Compound & Symmetry & Case & Theory & Computed smallest valence-to-conduction band separation at the same k-point [eV] & measured \\
\hline
Ba₂InSbSe₅ & Cmc2₁ & r2SCAN+rVV10 optimized structure & r²SCANh & 2.12 & - \\
Sb₅O₇I & P2₁/c & r2SCAN+rVV10 optimized structure & r²SCANh & 3.60 & optical gap 3.3 eV (2MC, single crystal, 298 K, optical absorption edge) \\
Rb3Nb2AsSe11 & Cc & on the r2SCAN+rVV10 structure & G0W0 from r²SCAN & 2.36 & - \\
Bi₇O₅F₁₁ & C2 & r²SCAN-relaxed geometry & QSGW & 7.28 & band gap 4.05 eV (UV-vis diffuse reflectance) \\